First-principles data

formula  space group  case  functional  remark  result  experiment
CsRbTeF6  P3, trigonal  F_i^0 defect, cell size N_atoms = 27  BLYP  -  net spin magnetization integrated over the cell 1 μB; maximum local spin moment 0.135 μB  -
Pd8AgZn2  -  film with its surfaces parallel to the (010) planes, ≈10-Å-thick layer with the outermost Pd substituted by Ni, indices in the ordered crystal's lattice basis  DFT (PBEsol)  -  total magnetic moment per atom 0.11 μ_B/atom  -
RbGaSbH  P3m1, trigonal  Si_Sb defect, site fraction 1/9  r2SCAN meta-GGA  doubtful  ΔE_sub 1.95 eV  -
AuCoO2  R-3m, rhombohedral  (11-20) surface plane, 10.0 Å thick film  DFT (PBEsol)  -  total magnetic moment per atom 0.16 μ_B/atom  -
V2In  I4/mmm, tetragonal  (110) surface plane, 8.9 Å thick film  DFT (PBEsol)  -  surface formation energy 2.02 J/m2  -
zinc-blende InAs  F-43m  Re substituting for In, 1 in 16  r2SCAN meta-GGA  -  ΔE_sub 3.09 eV  -
BaCo6As4  I4/mmm, tetragonal  (101) surface plane, 3.7 Å thick film  SevenNet-0 (machine-learned potential)  -  surface formation energy 0.91 J/m2  -
Ta2PdAl3  P63/mmc  -  HISS  -  computed bandgap 0.00 eV  -
InAl2BN4  P-42m, tetragonal  Vac_In^0 defect, cell size N_atoms = 32  HSE06 hybrid DFT  -  computed widest DOS gap near the Fermi level EF 1.147 eV; computed energy gap between occupied and unoccupied states 1.147 eV; net spin magnetization integrated over the cell 3 μB; maximum local spin moment 0.489 μB  -
Hf2ZrTiSe8  P2/m, monoclinic  Y_Hf defect, site fraction 1/6  rVV10  -  ΔE_sub -0.43 eV  -
ZrTiZnGa  I-4m2  V substituting for Zr, 1 in 8  DFT (PBEsol)  -  ΔE_sub 0.77 eV  -
Hf2Ge  I4/mcm, tetragonal  -  DFT (PBEsol)  -  computed bandgap 0.00 eV  band gap = 0 eV (metallic, no gap)
Sr3Au2Sn  P4/mmm  (101) surface, 3.6 Å film  SOGGA  doubtful: it includes the strain energy of another functional's geometry  surface formation energy 0.81 J/m2  -
ZrSi2  Cmcm  (100) surface, 9.2 Å film  DFT (PBEsol)  -  mean density of states in a window of roughly ±0.2 eV centred on EF 0.546 states/eV per atom  -
Mn3GeC  I4/mcm  O substituting for C, 1 in 8  DFT (PBEsol)  doubtful  ΔE_sub -1.19 eV  -
Sc3Ru2Co  Cmmm, orthorhombic  (010) surface plane, 6.6 Å thick film  r2SCAN meta-GGA  -  mean density of states in a window of roughly ±0.2 eV centred on EF 1.100 states/eV per atom  -